First-principles data

At the DFT-r2SCAN level, intermetallic Ni2Al (Fd-3m) (on the lattice of Ni2In) shows a calculated energy band gap of 0.0 eV.

According to DFT (LDA), barium beryllium phosphide (BaBe2P2) (I4/mmm) (remark: doubtful: it includes the strain energy of another functional's geometry) has a formation enthalpy of -0.8 eV per atom.

According to PET-OMat-S (machine-learned potential), MoAgNi2 (I4/mmm) (remark: without LO-TO splitting) has a highest Γ-point phonon frequency of 220 1/cm.

At the RPA@r2SCAN level, intermetallic CdRhPdZn (F-43m) shows a formation enthalpy of -0.4 eV per atom.

At the DFT-HSE06 level, TiW3 (Immm) shows a lowest zone-centre optic mode frequency (negative when imaginary) of 148.5 1/cm.

According to AM05, YV2Ga2 (I4/mmm) (at 5 GPa) has a D(E) averaged from about 0.2 eV below to about 0.2 eV above EF of 0.937 states/eV per atom.

According to HSE12, W2Mo2GeSi7 (P4mm) has a cell volume per atom of 13 Å³/atom.

According to r2SCANh, CdSrMgMoO6 (F-43m) has a calculated energy band gap of 1.7 eV.

At the DD-RSH-CAM level, scheelite-type ScVO4 (I41/a) (-2% biaxial strain in the (110) plane) shows a calculated energy band gap of 4.8 eV. Experimentally, unstrained ScVO4 (I41/amd) has an optical gap of 3.49 eV (77 K, lowest band of the luminescence excitation spectrum).

According to DFT-r2SCAN, lead tin oxide (PbSnO3) (R3m) (remark: doubtful: two programs disagree under PBEsol) has a unit-cell parameter c of 7.143 angstrom.

At the PET-OMAD-S (machine-learned potential) level, Ta2VB4 (Immm) shows a bulk elastic modulus of 267 GPa.

According to SOGGA, MgGeF6 (Fm-3m) has a formation enthalpy of -2.9 eV per atom.